DFT results

| Crystal | Space group | Case | Functional | Remark | Cell volume per atom [Å³/atom] | expt. |
|---|---|---|---|---|---|---|
| Al2InP3 | P3m1, No. 156 | - | PBE | - | 22.7 | - |
| RuPd | P4/mmm, No. 123 | - | PBE | - | 14.5 | - |
| ordered Ga0.5Al0.5As | Cm, No. 8 | -1.5% [100] uniaxial strain | CHGNet 0.3.0 (machine-learned potential) | - | 23.6 | - |
| CsCl-type RuV | - | - | PBE | - | 13.5 | volume = 13.37 Å³/atom (diffraction) |
| Pt3ZrSe8 | P2/m, No. 10 | - | PBE+D3(BJ) | - | 21.4 | - |
| InSc2B3N6 | Amm2, No. 38 | - | PET-MAD-S 1.6 (machine-learned potential) | - | 10.4 | - |
| AlBN2 | P-3m1, No. 164 | - | PBE+D3(BJ) | - | 12.2 | - |
| Fe | Fm-3m, No. 225 | - | LAK | doubtful | 10.4 | Fe (Im-3m): volume = 11.64 Å³/atom (10 K, diffraction) |
| ZnCdMg2S4 | P4mm, No. 99 | - | PBEsol | - | 17.7 | - |
| rhombohedral TiBaO3 | - | - | PBE | - | 13.7 | volume = 12.84 Å³/atom (diffraction) |
| ordered Si0.5Ge0.5 | P3m1, No. 156 | - | PBEsol | - | 21.4 | - |
| Cu2CoTi | P4mm, No. 99 | external pressure of 3 GPa | PET-OMAD-S (machine-learned potential) | - | 11.9 | - |
| MgGeSn2N4 | C2, No. 5 | - | PBE | - | 15.2 | - |
| ordered NiGe0.25Si0.75 | R3, No. 146 | - | PBE | - | 12.0 | - |
| willemite-II Si3N4 | I-43d, No. 220 | external pressure of 3 GPa | TPSS | - | 9.5 | Si3N4 (P63/m) at ambient pressure: volume = 10.39 Å³/atom (150 K, diffraction) |
| GeZrO4 | P21/m, No. 11 | +1% [010] uniaxial strain | PBE | - | 12.1 | unstrained GeZrO4 (I41/a): volume = 10.41 Å³/atom (diffraction) |
| AlNaSi2N4 | I-4, No. 82 | - | PBE | - | 10.6 | - |
| ordered AlSb0.5As0.5 | P-4m2, No. 115 | - | PBE | - | 26.8 | - |
| PdCo3 | C2/m, No. 12 | (001) plane strained biaxially by -1.5% | MACE-MPA-0 (machine-learned potential) | - | 12.0 | - |
| NiCdCl4 | C2/m, No. 12 | - | rVV10 | - | 22.5 | - |
| Fe2Zr2AsI | R3m, No. 160 | external pressure of 10 GPa | MACE-MPA-0 (machine-learned potential) | - | 16.3 | - |
| Ge2SSe3 | C2 | +1.6% uniaxial strain along [001] | PBE | - | 29.0 | - |
| GeCSi6 | R3, No. 146 | (0001) plane strained biaxially by -2% | PBE | - | 15.8 | - |
| AlLaO3 | P21/m, No. 11 | - | MACE-MPA-0 (machine-learned potential) | - | 14.4 | AlLaO3 (Pm-3m): volume = 11.11 Å³/atom (diffraction) |